| Crystal | Symmetry | System | Method | Remark | Result | lab value |
|---|---|---|---|---|---|---|
| Na2S3 | No. 43 | - | PBE0-1/3 | - | computed min. direct gap 4.343 eV | - |
| RbScF2BrCl | I4/mmm | - | DFT-HSE06 | - | V/N 25 Å³ per atom | - |
| Cs2RbKS2 | No. 115 | - | DFT-r2SCAN | - | E_f -1.2 eV per atom | - |
| fluorite CeO2 | - | uniaxial [001] strain of -0.75% | SOGGA | - | V/N 13 Å³ per atom | unstrained CeO2 (Fm-3m): volume 13.18 Å³/atom (298 K, diffraction) |
| ZnSnS2 | No. 26 | - | r2SCAN+rVV10 | - | E_f -0.6 eV per atom | - |
| CsRbTe | No. 129 | - | DD-RSH-CAM | - | computed energy band gap 3.7 eV | - |
| SnHgS2 | No. 156 | - | vdW-DF-cx | doubtful: it relaxed to a cell whose proportions differ from the given one's by over 8% | computed energy band gap 0.0 eV | - |
| KRbNa2ZrS3Se | Cm | - | DFT (LDA) | doubtful: the cells may differ in a second way, such as a distortion that only some of them made, so their differences needn't come from the stated change | V/N 33 Å³ per atom | - |
| PtIn2 | No. 140 | with the lattice vectors of RhIn2 | vdW-DF-cx | doubtful | average DOS within approximately ±0.2 eV of the Fermi level 0.479 states/eV per atom | - |
| Li3Sb | Fm-3m | - | DFT-HSE06 | - | computed energy band gap 1.2 eV | band gap 1.25 eV (β) |
| Y2B | No. 166 | - | DFT (LDA) | - | lowest optical-branch frequency at the BZ center (negative for an imaginary mode) 112.8 cm^-1 | - |
| MgZn3O4 | No. 215 | uniaxial [001] strain of -1.5% | WC | - | V/N 12 Å³ per atom | - |
| Na2MgSiSe4 | No. 121 | with the lattice vectors of Na2CdSiSe4 | DFT-HSE06 | - | computed energy band gap 3.0 eV | - |
| Sr2Ni2Si5Ge | No. 38 | - | MACE-MPA-0 (machine-learned potential) | - | B_0 93 GPa | - |
| MnCu2Ga | No. 225 | - | HSEsol | - | computed energy band gap 0.0 eV | - |
| Ga3Al2As5 | No. 44 | - | DFT-PBEsol | - | lowest optical-branch frequency at the BZ center (negative for an imaginary mode) 63.52 cm^-1; directionally averaged lattice thermal conductivity κ_L at 300 K 28.23 W/mK; average κ_L at 300 K (isotopically pure) 28.52 W/mK | - |
| Mg2YAs2 | No. 164 | - | SOGGA | - | E_f -0.8 eV per atom | - |
| chalcopyrite CuGaSe2 | No. 122 | +1.6% axial strain along [100] at fixed cross-section | DD-RSH-CAM | - | computed energy band gap 1.7 eV | unstrained CuGaSe2 (chalcopyrite, I-42d): band gap 1.68 eV |
| Ga4N3P | No. 8 | - | DFT-HSE06 | - | computed energy band gap 0.5 eV | - |
| Sr2TiAlO6 | No. 225 | - | DFT-PBEsol | - | lowest optical-branch frequency at the BZ center (negative for an imaginary mode) 141.3 cm^-1; electron-phonon interaction constant lambda 0.155; 300 K electron mean free path 7.481 nm | - |
| TaCoRh | C2/m | -1.5% biaxial strain in the (001) plane, other dimensions held | PET-OMat-S (machine-learned potential) | - | E(ε) − E(0) 11.38 meV atom⁻¹; mean in-plane stress σ_∥ (positive = tensile) -8.907 GPa | - |
| FeNbF6 | No. 225 | - | DFT-r2SCAN | - | E_f -2.9 eV per atom | - |
| Ca3SiO | No. 74 | uniaxial [010] strain of -1.2% | DFT-r2SCAN | - | V/N 21 Å³ per atom | unstrained Ca3SiO (Pnma): volume 20.98 Å³/atom (diffraction) |
| AlBP2 | P3m1 | at 6 GPa | HSE12 | - | V/N 15 Å³ per atom | - |
| Y3CuSe6 | No. 2 | - | DFT-PBEsol | - | E_f -1.4 eV per atom | - |
| MgAu2Al | No. 194 | - | DFT-PBEsol | - | E_f -0.5 eV per atom | - |
| K2ScSbTe3S | No. 6 | uniaxial [001] strain of -2.4% | DFT-PBEsol | - | static dielectric constant 22 | - |
| Y2PTe | No. 166 | - | optB88-vdW | - | average DOS within approximately ±0.2 eV of the Fermi level 0.388 states/eV per atom; average v_F 5.700 10⁵ m/s | - |
| Sc3PtNi2 | P4/mmm | - | DFT-PBEsol | - | V/N 16 Å³ per atom | - |
| TiPd2 | No. 139 | uniaxial [001] strain of -2% | MEAM (force field) | without LO-TO splitting | top zone-centre optical mode 283 cm^-1 | - |
| IrPtAg2Cu6 | No. 6 | - | r2SCAN+rVV10 | - | V/N 13 Å³ per atom | - |
| AuCu3O2 | P2 | - | DFT-PBEsol | - | B_0 127 GPa | - |